LiBaB$_{9}$O$_{15}$ (R$\bar{3}$c)
functional: optB88-vdW
formation energy: -2.71 eV/atom

Hg$_{7}$InS$_{6}$Cl$_{5}$ (P$\bar{1}$)
functional: LAK
formation energy: -0.56 eV/atom

FeB-type YNi (Pnma)
functional: r²SCAN
volume: 20.1 Å³/atom
lab value: volume = 20.34 Å³/atom (diffraction)

Ta$_{4}$AlC$_{3}$ (P6$_{3}$/mmc)
functional: LAK
elastic constant C33: 444 GPa
elastic constant C44: 142 GPa
elastic constant C66: 172 GPa

wolframite-type magnesium tungstate
functional: PBEsol
highest phonon at Γ with LO-TO splitting: 904 cm⁻¹

magnesium oxide
functional: PBE+D3
volume: 9.3 Å³/atom
lab value: volume = 9.34 Å³/atom (diffraction)

alpha-MoO3 (Pnma)
functional: PBEsol
highest phonon at Γ with LO-TO splitting: 1039 cm⁻¹

half-Heusler HfPtSn
functional: HSEsol
formation energy: -1.18 eV/atom

BaSm$_{2}$ZnO$_{5}$ (Pnma)
functional: PBE0
remark: of the electrons alone, at long wavelengths
refractive index: 2.01
birefringence: 0.0233

Lu$_{5}$Si$_{3}$ (P6$_{3}$/mcm)
functional: PET-OMATPES (a learned potential that was trained on r2SCAN), at its own relaxed structure and not DFT's
formation energy: -0.77 eV/atom

hexagonal La2O2S (P-3m1)
functional: revPBE+D3
calculated least direct gap: 3.38 eV

cubic potassium tantalate, structure from r2SCAN relaxation
functional: HLE17
calculated least direct gap: 2.97 eV
lab value: smallest direct gap = 4.35 eV (single crystal, spectroscopic ellipsometry)

antiferroelectric orthorhombic lead hafnate
functional: MS2
bulk modulus: 139 GPa
lab value: bulk modulus = 142 GPa (orthorhombic perovskite)

C14 HfMn$_{2}$
functional: r2SCAN+rVV10
lattice constant a: 5.125 Å
lattice constant c: 8.215 Å
lab value: a = 4.995, c = 8.213 Å (MgZn2 type, X-ray powder diffraction)

CuSe3Br (Pmna)
functional: PBE0
calculated least direct gap: 3.15 eV

NaCl-type lithium bromide
functional: r²SCAN
isotropic shear modulus: 19.8 GPa
isotropic Young's modulus: 48.6 GPa
isotropic Poisson's ratio: 0.225
elastic constant C11: 51.6 GPa
elastic constant C12: 18.5 GPa
elastic constant C13: 18.5 GPa
lab value: shear modulus = 15.06 GPa (rock salt, 295 K, Hill average of single-crystal elastic constants, ultrasonic pulse), Young's modulus = 37.67 GPa (NaCl structure, polycrystal, 298 K, Voigt-Reuss-Hill average of single-crystal constants, from single-crystal elastic constants), Poisson's ratio = 0.256 (298 K, isotropic value quoted from compiled elastic data), C11 = 39.4 GPa (single crystal, 298 K), C12 = 19.07 GPa (B1, single crystal, 298 K, adiabatic)

zinc-blende ZnS (F$\bar{4}$3m)
functional: vdW-DF3-opt2
longitudinal speed of sound: 5.37 km/s
transverse speed of sound: 2.85 km/s
Debye temperature: 346 K
lab value: longitudinal speed of sound = 5.398 km/s (295 K, Voigt-Reuss-Hill average of measured elastic constants), transverse speed of sound = 2.776 km/s (295 K, Voigt-Reuss-Hill average of measured elastic constants), Debye temperature = 346 K (from elastic constants, from measured elastic constants)

bismuth selenoiodide (Pnma)
functional: vdW-DF2
lattice constant a: 9.283 Å
lattice constant b: 4.427 Å
lattice constant c: 11.329 Å
lab value: a = 8.707, b = 4.22, c = 10.584 Å (on the paper's own axes)

cubic Laves phase HoPt$_{2}$
functional: PBE
volume: 18.8 Å³/atom
lab value: volume = 18.19 Å³/atom (diffraction)

Heusler Ni$_{2}$HfGa
functional: r2SCAN+D3
lattice constant a: 5.995 Å
lab value: a = 6.045 Å (diffraction)

alpha-cesium chloride
functional: revPBE+D3
elastic constant C33: 31.3 GPa
elastic constant C44: 5.9 GPa
elastic constant C66: 5.9 GPa
lab value: C44 = 8 GPa (single crystal, 293 K, ultrasonic)

NaBa$_{4}$Sb$_{3}$O$_{12}$ (Im$\bar{3}$m)
functional: HSE06
formation energy: -2.17 eV/atom

Nb$_{2}$AlC MAX phase
functional: r2SCAN+rVV10
longitudinal speed of sound: 7.37 km/s
transverse speed of sound: 4.34 km/s
Debye temperature: 586 K
lab value: longitudinal speed of sound = 7.12 km/s (by ultrasonic pulse echo, on a polycrystal), transverse speed of sound = 4306 m/s (211 MAX phase), Debye temperature = 540 K (polycrystal, calorimetric, low-temperature heat capacity)

marcasite-type chromium diantimonide
functional: PBE+D3
remark: D3 may have made this false
calculated least direct gap: 0.29 eV

Ca4GdO(BO3)3 (Cm)
functional: optB86b-vdW
spin moment of Gd: 6.78 μB

Ti2InC (P63/mmc)
functional: RPBE
elastic constant C33: 227 GPa
elastic constant C44: 79.7 GPa
elastic constant C66: 104 GPa

AuBe5-type ZrNi$_{5}$
functional: rVV10
magnetic moment: 0.08 μB/atom

CsGeI3 (R3m), on the r2SCAN+rVV10 structure
functional: r2SCANh
calculated band gap: 1.14 eV
lab value: band gap = 1.6 eV

barium nickel fluoride (Cmc2$_{1}$)
functional: PBE
remark: in its own antiferromagnetic order
magnetic moment: 0.00 μB/atom

InI (Cmcm)
functional: vdW-DF2
formation energy: -0.69 eV/atom
lab value: formation enthalpy = -116.3 kJ/mol (298 K)

full-Heusler Ni$_{2}$TiIn
functional: r²SCAN
volume: 14.0 Å³/atom

Heusler Ni2HfAl (Fm-3m)
functional: revPBE+D3
lattice constant a: 6.009 Å
lab value: a = 6.08 Å